{"formula": "Ca2Cr2O5", "sg": "Pbam", "xc": "r²SCAN+rVV10", "remark": "not the ground state; doubtful: the gap is so narrow that the bands may be crossed or inverted", "calculated band gap [eV]": 0.06}
{"formula": "Hg2 Mg1 Te8 Zn5", "sg": "P3m1", "xc": "DFT-PBEsol", "calculated band gap [eV]": 0.23}
{"formula": "ordered Sc0.5In0.5N", "sg": "P4/mmm", "case": "uniaxially strained by +0.75% along [001]", "xc": "GW (G₀W₀@LDA)", "calculated band gap [eV]": 1.34}
{"formula": "gamma′-Fe4C", "sg": "Pm-3m", "case": "uniaxially strained by +0.8% along [110]", "xc": "DFT-PBEsol", "calculated band gap [eV]": 0.00}
{"formula": "S2 Se2 Sn1 Ti1", "case": "two-dimensional crystal, strained -1% along both in-plane axes", "xc": "DFT (LDA)", "calculated band gap [eV]": 0.00}
{"formula": "Au1 O6 Sc1 Sn2", "sg": "Pmm2", "case": "7.5 GPa", "xc": "GW (G₀W₀@PBE)", "calculated band gap [eV]": 1.12}
{"formula": "Cd4 S1 Se1 Te2", "sg": "Pm", "xc": "r²SCAN+rVV10", "calculated band gap [eV]": 0.56}
{"formula": "ordered In0.75Ga0.25P", "sg": "P-43m", "case": "under biaxial strain of -3% in the (001) plane", "experiment": "In0.75Ga0.25P (P63mc): band gap = 1.6 eV (nanostructure, 10 K, photoluminescence assigned to band-to-band emission)", "xc": "HSE06@PBE", "calculated band gap [eV]": 1.62}
{"formula": "lanthanum zinc titanate", "sg": "Fm-3m", "experiment": "La2ZnTiO6 (P21/c): band gap = 3.9 eV (powder, diffuse reflectance)", "xc": "DFT-HSE06", "calculated band gap [eV]": 3.94}
{"formula": "ordered WS1.5Se0.5", "case": "two-dimensional crystal, +1% uniaxial strain along the shortest lattice vector", "xc": "PW91", "calculated band gap [eV]": 1.85}
{"formula": "Ga1 In1 P1 Sb1", "sg": "P3m1", "case": "1.5 GPa", "xc": "HSE06+D3(BJ)", "calculated band gap [eV]": 0.77}
{"formula": "Al3 C6 Zr4", "sg": "P63/mmc", "case": "uniaxially strained by +1% along [11-20]", "xc": "DFT-r2SCAN", "calculated band gap [eV]": 0.00}
{"formula": "Au3 Nb1 S1 Se3", "sg": "R3m", "xc": "SCAN", "calculated band gap [eV]": 0.41}
{"formula": "Ba1 Bi1 Hf1 Na1 O6", "sg": "P4/nmm", "xc": "DFT-r2SCAN", "calculated band gap [eV]": 2.01}
{"formula": "Cu4 Li1 Y1", "sg": "F-43m", "case": "uniaxially strained by -1.5% along [110]", "xc": "DFT-PBEsol", "calculated band gap [eV]": 0.00}
{"formula": "thorium diantimonide", "sg": "P4/nmm", "case": "under biaxial strain of +0.75% in the (110) plane", "xc": "DFT (LDA)", "calculated band gap [eV]": 0.00}